Simulation summary

## cubic BeBi₃PS₄ in P-43m
PET-OMat-S (machine-learned potential) results
remark: without LO-TO splitting
highest Γ-point phonon frequency: 598 cm⁻¹

## orthorhombic PbTiO₃ in Amm2, lattice parameters set to BaTiO₃ values
DFT-PBEsol results
remark: without LO-TO splitting
highest Γ-point phonon frequency: 569 cm⁻¹
measured: unstrained PbTiO3 (tetragonal perovskite, P4mm): highest zone-centre phonon = 626.8 cm⁻¹ (ceramic, 300 K, unpolarised Raman)

## trigonal Ga₅Al₃Se₈ in P3m1
MACE-MPA-0+D3(BJ) (machine-learned potential) results
remark: without LO-TO splitting
highest Γ-point phonon frequency: 397 cm⁻¹

## hexagonal Ge₃Si in P-6m2, uniaxially strained by +3% along [0001]
PET-OMAD-S (machine-learned potential) results
remark: without LO-TO splitting
highest Γ-point phonon frequency: 383 cm⁻¹

## rhombohedral Ta₈C₅ in R-3m
PET-MAD-S 1.6 (machine-learned potential) results
remark: without LO-TO splitting
highest Γ-point phonon frequency: 680 cm⁻¹

## double perovskite Cs2AgInBr6 in Fm-3m, at 3 GPa
PET-MAD-S 1.6 (machine-learned potential) results
remark: without LO-TO splitting
highest Γ-point phonon frequency: 203 cm⁻¹

## orthorhombic Mg₂ZnO₃ in Immm, -2% (010) biaxial strain
DFT-PBE results
remark: without LO-TO splitting
highest Γ-point phonon frequency: 509 cm⁻¹

## rhombohedral ZnGeN₂ in R3m
DFT-PBEsol results
remark: without LO-TO splitting
highest Γ-point phonon frequency: 766 cm⁻¹
measured: ZnGeN2 (Pna21): highest zone-centre phonon = 785.9 cm⁻¹ (single crystal, polarized micro-Raman)

## tetragonal WSeO₆ in P4mm
MACE-MPA-0 (machine-learned potential) results
remark: without LO-TO splitting
highest Γ-point phonon frequency: 905 cm⁻¹

## monoclinic C₅Ge₃Si₂ in Cm
GFN1-xTB (tight binding) results
remark: without LO-TO splitting
highest Γ-point phonon frequency: 908 cm⁻¹

## B2 WMo in Pm-3m
optB88-vdW results
remark: without LO-TO splitting
highest Γ-point phonon frequency: 172 cm⁻¹

## akimotoite (MgSiO₃)
PET-OMat-S (machine-learned potential) results
remark: without LO-TO splitting
highest Γ-point phonon frequency: 762 cm⁻¹
measured: highest zone-centre phonon = 802 cm⁻¹ (powder, 293 K, Raman spectroscopy)

## L12 LiAl₃
DFT-r2SCAN results
remark: without LO-TO splitting
highest Γ-point phonon frequency: 373 cm⁻¹

## rhombohedral Ga₄AlSb₅ in R3m
PET-MAD-S 1.6 (machine-learned potential) results
remark: without LO-TO splitting
highest Γ-point phonon frequency: 320 cm⁻¹

## rhombohedral PtCu₆ in R-3m
PET-OMat-S (machine-learned potential) results
remark: without LO-TO splitting
highest Γ-point phonon frequency: 248 cm⁻¹

## orthorhombic MgSnSeTe in Ima2
SevenNet-0 (machine-learned potential) results
remark: without LO-TO splitting
highest Γ-point phonon frequency: 272 cm⁻¹

## orthorhombic ScTiN₂ in Pmmn
PET-MAD-S 1.6 (machine-learned potential) results
remark: without LO-TO splitting
highest Γ-point phonon frequency: 592 cm⁻¹

## rhombohedral GaLaO3 in R-3c, +2.4% biaxial strain in the (0001) plane
DFT-r2SCAN results
remark: without LO-TO splitting
highest Γ-point phonon frequency: 670 cm⁻¹

## In3GaSb4 in P-43m
DFT-PBEsol results
remark: doubtful; without LO-TO splitting
highest Γ-point phonon frequency: 190 cm⁻¹

## cubic Na₂PtH₆ in Fm-3m, +1% (001) biaxial strain
DFT-PBEsol results
remark: without LO-TO splitting
highest Γ-point phonon frequency: 2114 cm⁻¹

## orthorhombic Ba₂BiTaO₆ in Pmm2
DFT-PBE results
remark: without LO-TO splitting
highest Γ-point phonon frequency: 755 cm⁻¹

## Ti3MoSi4 in Pmmm, -0.75% biaxial strain in the (010) plane
PET-OMat-S (machine-learned potential) results
remark: without LO-TO splitting
highest Γ-point phonon frequency: 414 cm⁻¹

## hexagonal Co₆ZrPtGe₅ in P-6m2
PET-OMat-S (machine-learned potential) results
remark: without LO-TO splitting
highest Γ-point phonon frequency: 346 cm⁻¹

## Hf3S4Se2 in P-3m1
rev-vdW-DF2 results
remark: without LO-TO splitting
highest Γ-point phonon frequency: 323 cm⁻¹